Simulation summary

rhombohedral LaFeO3, at 2.5 GPa | DFT-LDA | density of states within about 0.2 eV of the Fermi level 0.686 states/eV per atom | spin polarisation near the Fermi level -68.28 % | largest spin moment on one atom 2.697 μB; vs lab value: LaFeO3 (Pnma) at ambient pressure: ordered moment = 3.77 μB (powder, for Fe, time-of-flight neutron diffraction)
tetragonal Ge4S3Se (P4/mmm, No. 123) | GGA-PBEsol (remark: without LO-TO splitting) | highest zone-center phonon frequency 225 cm-1
La6N4SO (C2/m) | MACE-MPA-0 (machine-learned potential) | volume 19 Å³/atom
tetragonal RuPtAl2 (P4/mmm, No. 123) | r²SCAN | formation energy -1.0 eV/atom
orthorhombic RuCuO3 (Pmmm, No. 47) | GGA-PBEsol (remark: without LO-TO splitting) | highest zone-center phonon frequency 948 cm-1
SrAl2O4 (C2) | r2SCAN+D3(BJ) (remark: doubtful: it includes the strain energy of another functional's geometry) | formation energy -3.3 eV/atom; vs lab value: SrAl2O4 (P21): formation enthalpy = -554.98 kcal/mol (298 K)
LaTaO4 (I41/a), +3.6% biaxial strain in the (001) plane | SCAN+rVV10 | computed band gap 5.0 eV
Cr2CSn (P63/mmc), on the lattice of V2CSn | GGA-PBEsol | net magnetic moment 0.5 μB/atom
tetragonal NbRuNiAl (I-4m2, No. 119) | PET-OMat-S (machine-learned potential) | volume 14 Å³/atom
monoclinic ZnGa2SiAs3P (Cm, No. 8) | r2SCAN+D4 | volume 21 Å³/atom
hcp Ni (P6_3/mmc, No. 194) | optB86b-vdW (remark: doubtful) | mean Fermi velocity 1.928 10⁵ m/s
orthorhombic K2PbBi2 (Ibam, No. 72) | r²SCAN | formation energy -0.3 eV/atom
CdZn2SSe2 (Cm), +1% uniaxial strain along [100] | r²SCAN | longest distance from Cd to its first shell of neighbours 2.655 Å | mean transverse strain -0.279 %
monoclinic BaTaNbO6 (Cm, No. 8) | r2SCAN+rVV10 | volume 15 Å³/atom
monoclinic Rb2CsKAg4S4 (C2/m, No. 12) | PET-OMat-S (machine-learned potential) | volume 28 Å³/atom
Ag2AlBO4 (I-4) | HSE | mean electron effective mass 0.40 m_e
trigonal Mg3HgZn4S8 (P3m1, No. 156) | PET-MAD-S 1.6 (machine-learned potential) | shear modulus (Hill average) 23.85 GPa | Young's modulus (Hill average) 63.76 GPa | elastic constant C11 97.37 GPa | elastic constant C12 50.50 GPa | elastic constant C13 42.75 GPa | elastic constant C33 118.5 GPa
cubic K3TaTe4 (I-43m, No. 217) | vdW-DF-C09 | volume 36 Å³/atom
cubic Pd3In (Pm-3m, No. 221), +1% uniaxial strain along [001] | HSE (remark: without LO-TO splitting) | highest zone-center phonon frequency 194 cm-1
MgHg4STe4 (I-4m2), at 3 GPa | r²SCAN | change in volume -5.966 %
tetragonal TaNi (P4/mmm, No. 123) | DFT-LDA (remark: without LO-TO splitting) | highest zone-center phonon frequency 230 cm-1
monoclinic Nb2Se5 (C2/m, No. 12) | r²SCAN (remark: doubtful: it relaxed to a cell whose proportions differ from the given one's by over 8%) | formation energy -0.6 eV/atom
cubic LaZr3N4 (Pm-3m, No. 221) | HSE | computed band gap 0.0 eV
hexagonal Ca4Ta2O9 (P6_3/m, No. 176) | r²SCAN | density 5.318 g/cm³ | mean distance to the nearest neighbour 2.049 Å | lattice constant a 5.655 Å | lattice constant c 15.02 Å | mean distance from the Ca site to its first shell of neighbours 2.563 Å
rhombohedral LiTaS3 (R3c, No. 161) | GGA-PBEsol | volume 18 Å³/atom
tetragonal GaAl2As3 (I-4m2, No. 119), at 2 GPa | GFN1-xTB (tight binding) | volume 22 Å³/atom
cubic Pt3Rh (Pm-3m, No. 221) | PET-OMAD-S (machine-learned potential) | lowest optical phonon at the zone centre (negative if imaginary) 134.5 cm⁻¹
rhombohedral Mg2In2O5 (R3m, No. 160), -1.5% uniaxial strain along [0001] | PBEsol+D3(BJ) | volume 13 Å³/atom
monoclinic Ta2NbC2 (C2/c, No. 15) | PBEsol+DMFT | largest lasting moment of a d shell in the paramagnet 0.035 μB | largest instantaneous moment of a d shell 1.679 μB | mass enhancement of the quasiparticles 1.026
tetragonal LaCuAl2Ga (I4mm, No. 107), -1.5% biaxial strain in the (001) plane | rMS-RPBEl | density of states within about 0.2 eV of the Fermi level 0.268 states/eV per atom | energy relative to the unstrained cell 3.874 meV/atom | mean in-plane stress, positive in tension -2.052 GPa
YPt3P (P4mm) | TM | density of states within about 0.4 eV of the Fermi level 0.480 states/eV per atom
orthorhombic VWIrNi (Pmmm, No. 47) | GGA-PBEsol | bulk modulus 295 GPa